Compound & Space group & Theory & Mean atomic volume [Å³/atom] & measured \\
\hline
gallium oxide (Ga$_{2}$O$_{3}$) & Pbcn, no. 60 & r²SCAN & 9.5 & Ga2O3 (C2/m): volume = 10.44 Å³/atom (273 K, diffraction) \\